| Crystal | Symmetry | Case | Method | Remark | Result | lab value |
|---|---|---|---|---|---|---|
| gamma-SnF₂ | - | biaxially strained by +1% in the (001) plane | PBEsol | - | strain normal to the (001) plane -0.518 % | - |
| ZnCdRh₄O₈ (zinc cadmium rhodium oxide) | F4̄3m | - | PBEsol | - | volume 11.5 Å³ per atom | - |
| ZnO (zinc oxide) | - | ε_[0001] = -1.2%, uniaxial | r2SCAN | - | computed smallest direct gap 1.262 eV | unstrained ZnO (P63mc): band gap 3.37 eV (powder, 10 K, photoluminescence) |
| In₂PAs | R3m | - | MACE-MPA-0 (machine-learned potential) | - | volume 28.1 Å³ per atom | - |
| Ta₃NbC₂ (tantalum niobium carbide) | Pm | - | MACE-MPA-0 (machine-learned potential) | - | volume 13.9 Å³ per atom | - |
| zinc-blende GaAs | F-43m | +3% uniaxial strain along [110], other dimensions held | RPBE | without LO-TO splitting | highest zone-center phonon 244 cm⁻¹ | unstrained GaAs (F-43m): highest zone-centre phonon 269.1 cm⁻¹ (polycrystal, 295 K, micro-Raman) |
| intermetallic PdCuSnBi | P3m1 | - | r2SCAN | - | volume 20.8 Å³ per atom | - |
| Pd | Fm-3m | - | LDA | - | density of states within about 0.2 eV of the Fermi level 2.071 states/eV per atom; mean Fermi velocity 3.081 10⁵ m/s | - |
| KBiHf₂O₆ (potassium bismuth hafnium oxide) | Amm2 | biaxially strained by +3% in the (001) plane | PBE | doubtful | energy relative to the unstrained cell 21.69 meV/atom | - |
| InAlPAs | P4̄m2 | - | WC | - | computed band gap 0.85 eV | - |
| CdF₂ (cadmium fluoride) | - | sheet, strained +1% along both in-plane axes | HSE06 | - | computed band gap 5.86 eV | - |
| Al₅P₂As₃ | R3m | biaxially strained by -1% in the (0001) plane | GFN1-xTB (tight binding) | - | energy relative to the unstrained cell 1.978 meV/atom; mean in-plane stress, positive in tension -1.498 GPa | - |